* cesium niobium oxide CsNbO3 (space group Amm2, no. 38): AM05 (remark: doubtful: it includes the strain energy of another functional's geometry) E_form -2.36 eV/atom
* α-Ta2C (space group P-3m1), at 15 GPa: GGA-PBEsol DOS near EF (about ±0.2 eV) 0.231 states/eV per atom
* CdZn4S5 (space group R3m), +2.4% biaxial strain in the (0001) plane: Stillinger-Weber (force field) atomic volume 21.3 A^3/atom
* ordered Si0.5Ge2.5P4 (space group Cc, no. 9): GGA-PBEsol atomic volume 20.8 A^3/atom
* gallium nitride GaN: GW (G0W0 from PBE) calculated VBM–CBM gap 3.13 eV; vs observed: band gap 3.39 eV (2H, direct)
* Co-Al compound CoAl4 (space group C2/m, no. 12), at 10 GPa: GGA-PBE atomic volume 13.3 A^3/atom
* indium gallium aluminum nitride InGa2Al3N6 (space group P3m1, no. 156), -2.4% equibiaxial strain in (10-10): DFT-LDA calculated VBM–CBM gap 1.34 eV
* thorium silicide ThSi (space group P63/mmc, no. 194), -3% [0001] uniaxial strain: GGA-PBEsol (remark: without LO-TO splitting) highest-frequency Γ mode without LO–TO splitting 279 cm-1
* Ba2SrZrTi2O9 (space group Cmmm): GGA-PBE atomic volume 13.5 A^3/atom
* PbCdSSe (space group Pmm2, no. 25): r²SCAN DOS near EF (about ±0.2 eV) 0.063 states/eV per atom
* Sc2PBr2Cl (space group Pmmm), +2% biaxial strain in the (010) plane: PET-OMat-S (machine-learned potential) strain energy Es 9.057 meV/atom, average of the two in-plane principal stresses (tension taken as positive) 2.798 GPa
* bismuth lead tin oxide Bi2PbSnO6 (space group Pmm2, no. 25): MACE-MPA-0 (machine-learned potential) E_form -1.32 eV/atom
* Cs5AgTe3 (space group P-62m): GGA-PBEsol ρ 4.073 g/cm³, average nearest-neighbor distance 3.301 Å, lattice constant a 9.995 Å, lattice parameter c 5.444 Å, average Cs-site bond length (first coordination sphere) 3.775 Å
* SnSeTe, freestanding sheet: GGA-PBE DOS near EF (about ±0.2 eV) 0.621 states/eV per atom
* lead tin hafnium oxide Pb2SnHfO6 (space group P4/mmm, no. 123): GGA-PBEsol calculated VBM–CBM gap 2.41 eV
* ordered W0.5Mo0.5S1.5Se0.5 (space group P3m1, no. 156), -0.8% equibiaxial strain in (0001): GFN1-xTB (tight binding) (remark: doubtful: it relaxed to a cell whose proportions differ from the given one's by over 8%) atomic volume 17.5 A^3/atom
* Cd2STe (space group P3m1): GGA-PBE calculated VBM–CBM gap 0.00 eV
* tungstenite (WS2) (space group P63/mmc, no. 194): DFT-LDA bulk modulus K 74 GPa; vs observed: bulk modulus 61 GPa
* AsMnO3 (space group I4mm, no. 107): r2SCAN+rVV10 DOS near EF (about ±0.4 eV) 0.123 states/eV per atom, spin polarization P close to the Fermi level 65.04 %, largest single-site spin moment (m_max) 4.187 μB
* calcium silver vanadium fluoride CaAgVF6 (space group P-31c, no. 163): PBE+U E_form -3.11 eV/atom
* titanium iridium platinum silicide TiIr2PtSi4 (space group Pm, no. 6), [010] axis strained by -3%, remaining dimensions unchanged: r²SCAN average nearest-neighbor distance 2.391 Å, shortest Ti–X distance (X in the first shell) 2.529 Å, longest Ti–neighbour distance in the first coordination sphere 2.667 Å
* MgPbO2 (space group P4mm): r²SCAN calculated VBM–CBM gap 2.31 eV
* praseodymium vanadium copper phosphide Pr2V3Cu9P7 (space group Pm, no. 6): GGA-PBE lattice constant a 9.541 Å, unit cell dimension b 3.801 Å, lattice parameter c 9.556 Å, conventional unit-cell parameter β 119.8 deg
* cobalt nickel selenide CoNiSe2 (space group P-3m1, no. 164), +2% equibiaxial strain in (0001): GGA-PBEsol DOS near EF (about ±0.2 eV) 0.839 states/eV per atom, average vF 3.325 10⁵ m/s, strain energy Es 7.584 meV/atom, average of the two in-plane principal stresses (tension taken as positive) 4.457 GPa
* hafnium vanadium aluminum carbide HfVAlC (space group P3m1, no. 156), P3m1 atomic arrangement with 50% mixed pairs: vdW-DF-cx (remark: doubtful: it includes the strain energy of another functional's geometry) relative energy vs. the P-3m1 ordering with 0% heteroatomic pairs -2.951 meV/atom
* Fe-Ni compound FeNi2 (space group Cmmm, no. 65): RPBE total magnetic moment per atom 1.37 μB/atom; vs observed: FeNi2 (alloy, Fm-3m): saturation moment per atom 1.444 μB (2 K, SQUID)
* iron copper iridium selenide FeCuIr4Se8 (space group F-43m, no. 216), +1% [001] uniaxial strain: PET-OMat-S (machine-learned potential) (remark: not the ground state) atomic volume 20.5 A^3/atom
* CuGaSiO4 (space group Cc, no. 9), +1.5% equibiaxial strain in (001): GGA-PBE longest Ga–neighbour distance in the first coordination sphere 2.033 Å, strain component in the direction normal to (001) -0.922 %
* monoclinic NaN3, at 6 GPa: GGA-PBEsol frequency of the lowest Γ-point optical mode (negative values denote imaginary frequencies) 188.1 cm-1, relative permittivity εr (electronic contribution, averaged over directions) 2.687, long-wavelength refractive index n∞ averaged over polarisation directions 1.639; vs observed: NaN3 (R-3m) at ambient pressure: electronic permittivity 2.2, refractive index 1.38 (in the basal plane)
* AgCu4 (space group C2/m), +2% biaxial strain in the (100) plane: GGA-PBEsol atomic volume 12.6 A^3/atom
* ordered Ga0.75Al0.25As (space group Amm2, no. 38), [100]–[010] shear strain: +6.75%: MACE-MPA-0 (machine-learned potential) frequency of the lowest Γ-point optical mode (negative values denote imaginary frequencies) 59.83 cm-1
* ordered SrHf0.5Ti0.5O3 (space group P4/mmm, no. 123): GGA-PBE E_form -3.25 eV/atom